DFT results

compound, symmetry, case, functional, remark, result, experiment
ScAlN2, R-3m, -, GGA-PBE, -, arithmetic mean of the Voigt and Reuss shear moduli 147.1 GPa; E_Hill 360.8 GPa; elastic stiffness constant C11 449.0 GPa; elastic stiffness constant C12 122.4 GPa; elastic stiffness constant C13 84.85 GPa, -
Sn₂HgPb₂Te₅, P4mm, +2% isotropic strain within the (001) plane, PET-OMAD-S (machine-learned potential), -, "strain energy 7.331 meV atom⁻¹; average in-plane normal stress (+ tensile, − compressive) 1.912 GPa", -
SnBi₂NiO₆, R3, -, PBEsol+U, -, m_h* (harmonic average over directions) 2.308 m₀; largest on-site spin moment 1.733 Bohr magnetons, -
Ba3Zr2Te7, I4/mmm, -, MACE-MPA-0 (machine-learned potential), -, bulk modulus 41 GPa, -
AlNiCoMn, P4mm, -, SevenNet-l3i5 (machine-learned potential), -, formation energy per atom -0.35 eV atom⁻¹, -
SnSi₅C₆, P3m1, +0.75% isotropic strain within the (101̄0) plane, GFN1-xTB (tight binding), -, "strain energy 1.773 meV atom⁻¹; average in-plane normal stress (+ tensile, − compressive) 3.223 GPa", -
L10 GaTi, -, uniaxial strain ε = -1.2% along [001], GGA-PBEsol, -, volume per atom 15.1 Å³/atom, -
InAlO3, R-3c, -, GGA-PBEsol, -, formation energy per atom -2.33 eV atom⁻¹, -
Co₆TiSi₆, P6/mmm, -, LDA, -, average DOS within approximately ±0.4 eV of the Fermi level 0.649 states/eV per atom; largest on-site spin moment 0.000 Bohr magnetons, -
In2NP, P-6m2, -, vdW-DF-cx, -, ⟨v_F⟩ 2.270 10⁵ m/s, -
wurtzite InSb, -, -, LDA, without LO-TO splitting, top zone-centre optical mode 185 1/cm, "InSb (zincblende, F-43m): highest zone-centre phonon = 179.6 cm⁻¹ (300 K, polarized micro-Raman)"
Sn₂ScKO₆, Amm2, -, r²SCAN, -, m_e* 0.26 m₀, -
BiSbSTe₂, -, "two-dimensional (2D) nanosheet, +1% in-plane biaxial strain", GGA-PBE, -, electron affinity (EA) 4.58 eV, -
cubic TiPbO₃, Pm3̄m, -, HSE06, -, theoretical energy gap 2.70 eV, -
Al₂FeTi₃B, Fd3̄m, -, GGA-PBE, -, formation energy per atom -0.46 eV atom⁻¹, -
AlYO₃, Imma, -, GGA-PBEsol, -, m_h* (harmonic average over directions) 0.985 m₀; arithmetic mean of the Voigt and Reuss shear moduli 104.2 GPa; E_Hill 266.4 GPa; ν_VRH 0.278; longitudinal sound velocity v_l (polycrystalline) 7.925 km s⁻¹, AlYO3 (Pnma): longitudinal speed of sound = 8.127 km/s (isotropic value from measured K)